With DFT-PBE, we obtain for Sc4Hf3O12 (P-1, triclinic) a mass per unit volume of 6.68 g/cc, a formation energy with respect to competing phases of 25 meV per atom and an E_coh per atom of 7.34 eV per atom.
Calculations on K2AuCrF6 (I4/mmm, tetragonal) with r²SCAN+U yield a mass per unit volume of 4.44 g/cc and a formation energy with respect to competing phases of 157 meV per atom.
Calculations on Ti2MoAl (I4/mmm, tetragonal) with DFT (r2SCAN) yield a heat of formation of -0.35 eV per atom.
With DFT (r2SCAN), we obtain for Ag2SnAs2O6 (P-3m1, trigonal) a heat of formation of -1.10 eV per atom.
In experiments on CaCN2 (R-3m), the density is 2.29 g/cm³ (given as specific gravity). With DFT-PBE, we obtain for CaCN2 (R-3m, rhombohedral) a mass per unit volume of 2.24 g/cc, a formation energy with respect to competing phases of -405 meV per atom and an E_coh per atom of 5.96 eV per atom.
With r²SCAN+U+rVV10, we obtain for WNF3 (Cmc2_1, orthorhombic) (NSP calculation) a volume of 13.0 Å³ per atom.
Calculations on Ba2CrRuO6 (Fm-3m, cubic) with DFT (r2SCAN) yield a largest atomic magnetic moment of 2.24 μB, a magnetic polarization J of 0.00 T and an energy by which FM order is favored over the best competing order of -280 meV per magnetic atom.
With HSEsol, we obtain for CsKAu2Cl6 (I-4m2) a net magnetic moment μ of 0.00 μ_B/atom.
In the lab, Sr2CaTeO6 (monoclinic double perovskite, P21/c) shows a band gap of 3.75 eV (ceramic, UV-vis diffuse reflectance). With DFT (r2SCAN), we obtain for Sr2CaTeO6 (Fm-3m) a calculated E_gap of 4.32 eV.
With DFT (r2SCAN), we obtain for Li3TiCl6 (P2/m, monoclinic) a calculated E_gap of 1.13 eV.
Calculations on V3B (Cmcm, orthorhombic) with DFT-PBE yield a mass per unit volume of 6.01 g/cc, a formation energy with respect to competing phases of 40 meV per atom, an E_coh per atom of 6.02 eV per atom and an electronic DOS g(EF) of 0.94 per eV per atom.
Calculations on YCuO3 (R-3c, rhombohedral) with DFT (r2SCAN) yield a heat of formation of -2.23 eV per atom.
Calculations on Y2InGe2 (P4/mbm, tetragonal) with DFT (r2SCAN) yield a mass per unit volume of 6.38 g/cc, a formation energy with respect to competing phases of -2 meV per atom, an E_coh per atom of 4.49 eV per atom and an electronic DOS g(EF) of 0.45 per eV per atom.
With hybrid DFT (HSE06), we obtain for CsK2As7 (R3, rhombohedral) a calculated Eg (direct) of 2.27 eV.
Calculations on Sr2CoO2Br2 (I4/mmm, tetragonal) with r²SCAN+rVV10 yield a modulus of rigidity of 34 GPa and a modulus of elasticity of 83 GPa.
Calculations on LiMg2Mn2Te5 (C2, monoclinic) with DFT (r2SCAN) yield a volume of 32.1 Å³ per atom.